Calculated properties

formula; space group; system; theory; remark; result; lab value
(11-20) trigonal Zn3MgO4 surface; P3m1; 8.1 Å thick; r2SCAN; -; theoretical min. direct gap 2.123 eV; Mg0.25Zn0.75O (alloy, wurtzite, P63mc): band gap 3.8 eV (film, 300 K, optical absorption)
rhombohedral CaSiGe; R3m; -; r2SCAN; -; cell volume per atom 23.1 Å³ per atom; -
(100) tetragonal Sc2Se2Te surface; I-4m2; 4.1 Å thick; PBEsol; -; surface formation energy 0.44 J/m2; -
MgCuP; Pnma; Ni substituting for Cu, 1 in 8; PBE; -; theoretical highest occupied to lowest unoccupied eigenvalue gap 0.000 eV; -
CoNiSi4; R-3m; (11-20) surface, 7.5 Å film; SevenNet-0 (machine-learned potential); -; surface formation energy 1.00 J/m2; -
tetragonal AlGaMnCr3; P4mm; -; PET-OMat-S (machine-learned potential); without LO-TO splitting; highest phonon wavenumber at q = 0 (without LO–TO splitting) 367 cm^-1; -
ilmenite-type MnGeO3; R-3; Bi substituting for Ge, 1 in 8; SCAN; -; "total magnetic moment per cell 0.991 μ_B; maximum site-projected spin moment 4.392 μ_B"; -
monoclinic Al2In2AsPSb2; Pm; -; PBE; -; "avg. distance from As to its 4 NNs 2.619 Å; avg. distance from P to its 4 NNs 2.546 Å"; -
hexagonal ZrHf5N6; P-6m2; -; PBEsol; -; density of states within about 0.4 eV of the Fermi energy 0.249 states/eV per atom; -
(100) orthorhombic WVN2 surface; Imm2; 4.2 Å thick; PBEsol; -; theoretical bandgap 0.00 eV; -
Pb3Se2Te; Immm; neutral Pb vacancy (site 2 of 2), 30-atom cell, from the pure elements; WC; doubtful: it includes the strain energy of another functional's geometry; E_form 2.10 eV; -
orthorhombic LiInO; Cmmm; neutral V_Li defect, biaxially strained by -0.8% in the (110) plane (ordered-cell indices), supercell of 24 atoms; LDA; -; density of states within about 0.4 eV of the Fermi energy 0.194 states/eV per atom; -
YCBr; -; sheet; rSCAN; -; density of states within about 0.4 eV of the Fermi energy 0.225 states/eV per atom; -
triclinic Ge2HfSiN4O2; P1; -; mBJ; -; theoretical bandgap 4.31 eV; -
W5Mo; Cmmm; (010) surface, 4.5 Å film; LDA; doubtful; density of states within about 0.2 eV of the Fermi energy 1.026 states/eV per atom; -
monoclinic VFeSi2; P21; -; PBE; doubtful: it includes the strain energy of another functional's geometry; formation energy from the elements -0.40 eV atom⁻¹; -